Calculated properties

DFT-r2SCAN gives C15 ZrCo2 (Fd-3m) a modulus of rigidity of 76 GPa and an E of 198 GPa.
DFT-PBEsol predicts that a neutral Al vacancy in Al6Zr20N15 (Amm2) has a change in total supercell magnetisation on introducing a vacancy of 0.00 μ_B.
In the lab, LiGaSe2 (Pna21) shows a density of 4.24 g/cm³ (single crystal, calculated from X-ray cell). r²SCAN+rVV10 predicts that monoclinic lithium selenogallate (P2/m, No. 10) has a density ρ of 4.14 g/cc, an E_compound − E_competing phases of 97 meV atom⁻¹ and an E_coh of 3.45 eV/atom.
r²SCAN+rVV10 gives CoCuZn2Sb2 (I-42d) a density ρ of 7.99 g/cc, an E_compound − E_competing phases of 98 meV atom⁻¹, an E_coh of 3.05 eV/atom and a Fermi-level density of states of 0.44 per eV per atom.
DFT-r2SCAN predicts that monoclinic Ga2Si2O7 (C2/c, No. 15) has a V/N of 11.0 Å^3/atom.
DFT-r2SCAN predicts that rhombohedral La2IrI2 (R-3m, No. 166) has an enthalpy of formation of -1.36 eV/atom.
DFT-r2SCAN predicts that hexagonal KNbO2 (P63/mmc, No. 194) has a calculated band-gap energy of 1.40 eV.
r²SCAN+rVV10 predicts that the (20-21) face of AlB2-type thorium disilicide has a work function of 3.96 eV.
DFT-r2SCAN gives tetragonal Sc3Al2N2 (I4/mmm, No. 139) (remark: the magnetic order is undecided) a maximum local moment m_max of 0.37 μ_B, a net magnetization of 0.00 T, an absolute spin polarisation at the Fermi level of 0.00 % and an energy of the lowest non-ferromagnetic order relative to the ferromagnetic state of -1 meV per magnetic atom.
In experiments on GeS2 (I-42d), the volume is 22.88 Å³/atom (diffraction). r²SCAN+rVV10 gives tetragonal germanium(IV) sulfide (P42/nmc, No. 137) a V/N of 22.2 Å^3/atom.
a learned potential, on a structure that the potential relaxed and DFT didn't predicts that rhombohedral Zr4C2ONH (R3m, No. 160) has a volume after relaxation with a machine-learning interatomic potential instead of DFT of 11.75 Å^3/atom, an energy of formation ΔEf from a machine-learned interatomic potential at the geometry optimized with that potential rather than DFT of -1.616 eV/atom and a MLP-predicted formation energy with respect to competing phases for a structure relaxed by the MLP only, without DFT of 68 meV atom⁻¹.
DFT-r2SCAN gives trigonal MgHfN2 (P3m1, No. 156) a density ρ of 7.71 g/cc, an E_compound − E_competing phases of 109 meV atom⁻¹ and an E_coh of 5.98 eV/atom.